First-principles data

formula; space group; case; functional; remark; result; observed
Ti-Sn compound Ti2Sn; P63/mmc; at 8 GPa; PET-MAD-S 1.6 (machine-learned potential); -; lowest zone-center optical phonon frequency (negative if imaginary) 88.53 1/cm; -
Au-Ga compound AuGa2; Ibam; -; GGA-PBEsol; -; atomic volume 17.6 Å³/atom; AuGa2 (Fm-3m): volume 18.57 Å³/atom (diffraction)
Hg3Zn3Se4Te2; Cm; at 1 GPa; HSE06; -; theoretical band-gap energy 0.82 eV; -
corundum-type Ga2O3; -; -; PET-OMAD-S (machine-learned potential); -; atomic volume 9.7 Å³/atom; Ga2O3 (C2/m): volume 10.44 Å³/atom (273 K, diffraction)
Nb-Fe compound Nb3Fe; Fm-3m; lattice parameters set to Nb3Ru values; mBEEF; -; theoretical band-gap energy 0.00 eV; -
ordered RuAl0.75In2.25; P1; (001)-plane biaxial strain: +1.2%; GGA-PBEsol; -; "strain-induced change in total energy 2.983 meV per atom; mean in-plane stress (negative in compression) 1.898 GPa"; -
Mg5S2Se2Te2Zn; P1; -; HSE06; -; theoretical band-gap energy 2.59 eV; -
MgZnPb2Br8; C2/m; -; r2SCAN+D3(BJ); -; "average nearest-neighbor distance around Mg (CN = 6) 2.712 Å; average nearest-neighbor distance around Zn (CN = 6) 2.660 Å"; -
MoCu3Al2; P4/mmm; -; HSE06; -; lowest zone-center optical phonon frequency (negative if imaginary) 112.5 1/cm; -
Sc6In3PN2; C2/m; -; r²SCAN; -; heat of formation -1.23 eV atom⁻¹; -
Al5As4N; R3m; -; r²SCAN; without LO-TO splitting; highest optical phonon frequency at Γ 703 1/cm; -
beryllium gold gallium selenide (Be2AuGaSe4); I-42m; -; HSE06; -; "mass density 6.055 g/cm³; mean nearest-neighbor separation 2.326 Å; a-axis length 5.476 Å; unit cell dimension c 10.99 Å; average Au-site bond length (4 nearest neighbors) 2.558 Å"; -
BeZn5S4Se2; P3m1; -; MACE-MPA-0+D3(BJ) (machine-learned potential); -; lowest zone-center optical phonon frequency (negative if imaginary) 39.18 1/cm; -
CdAl2Te4; I422; -; LDA; -; N(E) within ~0.2 eV of EF 0.240 states/eV per atom; -
AlGa3P2Sb2; P3m1; +2% uniaxial strain parallel to [11-20]; SCAN; -; N(E) within ~0.2 eV of EF 0.031 states/eV per atom; -
Ga2PoS4; I4/m; -; GGA-PBEsol; -; heat of formation -0.53 eV atom⁻¹; -
CsMg4As3; P4/mmm; -; PET-OMAD-S (machine-learned potential); -; "GH 18.40 GPa; Young's modulus E in the Hill approximation 45.41 GPa; single-crystal elastic constant C11 71.52 GPa; single-crystal elastic constant C12 18.85 GPa; single-crystal elastic constant C13 13.73 GPa; single-crystal elastic constant C33 35.99 GPa"; -
copper mercury lead sulfide (Cu2HgPbS4); I-42m; biaxially strained by +2% in the (001) plane, cell otherwise fixed; PET-OMat-S (machine-learned potential); -; lowest zone-center optical phonon frequency (negative if imaginary) 47.42 1/cm; -
GaSiCN; P3m1; -; SCAN; -; theoretical band-gap energy 3.35 eV; -
tungsten iridium oxide (WIr3O8); R-3; -; PET-MAD-S 1.6 (machine-learned potential); -; atomic volume 9.9 Å³/atom; -
tantalum gallium carbide (Ta2GaC); R3m; -; r²SCAN; -; heat of formation -0.61 eV atom⁻¹; -
lithium indium antimonide (LiInSb); P-3m1; -; B1WC; -; theoretical minimum vertical band gap 0.446 eV; -
S2Te2WZr; P3m1; -; rVV10; without LO-TO splitting; highest optical phonon frequency at Γ 351 1/cm; -
CsHO; Cmc21; -1.5% biaxial strain in the (001) plane; MACE-MPA-0 (machine-learned potential); -; "strain-induced change in total energy 0.418 meV per atom; mean in-plane stress (negative in compression) -0.197 GPa"; -
ordered Mg0.5Zn0.5O; Pmn21; (001)-plane biaxial strain: +1.6%; optPBE-vdW; -; atomic volume 13.0 Å³/atom; -
CdBeZn2O4; I-42m; -; GGA-PBEsol; -; "hole effective mass mh* harmonically averaged over directions 0.597 m₀; GH 48.42 GPa; Young's modulus E in the Hill approximation 130.8 GPa; single-crystal elastic constant C11 211.0 GPa; single-crystal elastic constant C12 135.2 GPa"; -
zinc aluminum sulfide (Zn5Al2S8); I-4m2; -; r²SCAN; -; theoretical minimum vertical band gap 2.956 eV; -
AsSi2Ti6; P-62m; -; HSE12s; -; theoretical band-gap energy 0.00 eV; -
barium scandium oxide (Ba3Sc4O9); R-3; -; GGA-PBEsol; -; theoretical minimum vertical band gap 3.658 eV; -
In; I4/mmm; (100)-plane biaxial strain: -1.5%; rev-vdW-DF2; -; atomic volume 26.4 Å³/atom; unstrained In (I4/mmm): volume 25.49 Å³/atom (diffraction)
TaWMoAs3; R3; -; LAK; -; N(E) within ~0.2 eV of EF 0.585 states/eV per atom; -
S3Se2TeTi3; P3m1; -; TASK; -; N(E) within ~0.2 eV of EF 0.457 states/eV per atom; -